DFT results

formula  space group  case  theory  remark  result  measured
hexagonal TaReS₂Se₂  P6̄m2  -  LDA  -  density of states within about 0.2 eV of the Fermi energy 0.741 states/eV per atom; largest on-site spin moment 0.000 μ_B  -
orthorhombic VWMoSi₆  Fmm2  -  AM05  -  density of states within about 0.2 eV of the Fermi energy 0.334 states/eV per atom  -
cubic K₂AgAlCl₆  Fm3̄m  -  PET-OMAD-S (machine-learned potential)  -  compression modulus 34 GPa  -
orthorhombic Tl₃NbS₂Se₂  Fmm2  -  PET-MAD-S 1.6 (machine-learned potential)  -  formation enthalpy -0.79 eV/atom  -
monoclinic InNbO₂S₂  P2₁  -  PBEsol  -  cell volume per atom 15.7 A^3/atom  -
PbZrO3  P4mm  -  PBEsol  -  cell volume per atom 14.4 A^3/atom  PbZrO3 (Pbam): volume 14.25 Å³/atom (300 K, diffraction)
tetragonal TiAlC₂  P4/mmm  -  PET-OMat-S (machine-learned potential)  without LO-TO splitting  maximum zone-center phonon frequency (no LO-TO splitting) 626 cm⁻¹  -
WC-type NbN  P-6m2  at 6 GPa  r2SCAN  -  length of lattice vector a 2.934 Å; c-axis length 2.862 Å; ρ_calc 8.318 g/cm³; mean distance to the closest neighbouring atom 2.218 Å; minimum first-shell coordination distance d_min of N 2.218 Å; longest N bond length in the first coordination shell 2.218 Å  NbN (WC type, P-6m2) at ambient pressure: a = 2.95, c = 2.772 Å (N-deficient, NbN0.80-NbN0.90); NbN (fcc, Fm-3m) at ambient pressure: density 8.47 g/cm³